{"compound": "SnInS3", "space_group": "P-31m", "method": "r2SCAN+rVV10", "theoretical band gap [eV]": 0.58}
{"compound": "spinel Al2CdS4", "space_group": "Fd-3m", "method": "DD-r2SCANH with spin-orbit coupling", "theoretical band gap [eV]": 3.99, "measured": "Al2CdS4 (I-4): optical gap 3.94 eV (assuming a direct transition, at 85 K, from optical transmittance and reflectance, on a single crystal)"}
{"compound": "ZrSc6S8", "space_group": "Fm-3m", "method": "DFT (r2SCAN)", "theoretical band gap [eV]": 0.00}
{"compound": "Cd8Te7S", "space_group": "P-42m", "method": "hybrid DFT (HSE06)", "theoretical band gap [eV]": 1.51}
{"compound": "chalcopyrite SnZnAs2", "method": "hybrid DFT (HSE06)", "theoretical band gap [eV]": 0.70, "measured": "band gap 0.73 eV (chalcopyrite, 300 K)"}
{"compound": "InYBa2Te5", "space_group": "Cmc21", "method": "hybrid DFT (HSE06)", "theoretical band gap [eV]": 1.45, "measured": "band gap 1.36 eV (powder, diffuse reflectance)"}
{"compound": "TaO(PO4)", "space_group": "Pnma", "method": "hybrid DFT (HSE06)", "theoretical band gap [eV]": 4.62}
{"compound": "Hf2P2O12Se", "space_group": "Pc", "method": "hybrid DFT (HSE06)", "theoretical band gap [eV]": 5.60}
{"compound": "bytízite (Cu3SbSe3)", "method": "HSE06+D3", "theoretical band gap [eV]": 1.36, "measured": "band gap 0.95 eV (powder, 295 K, optical absorption edge)"}
{"compound": "Zn2CdCa2S5", "space_group": "I-4m2", "method": "hybrid DFT (HSE06)", "theoretical band gap [eV]": 3.09}
{"compound": "chalcopyrite-type ZnSiP2", "method": "an optimally tuned hybrid with spin-orbit coupling", "theoretical band gap [eV]": 2.08, "measured": "band gap 2.07 eV (chalcopyrite, pseudodirect)"}
{"compound": "ZrV2O7", "space_group": "Pa-3", "method": "hybrid DFT (HSE06)", "theoretical band gap [eV]": 4.14, "measured": "optical gap 2.05 eV (ceramic, 298 K, UV-vis absorption)"}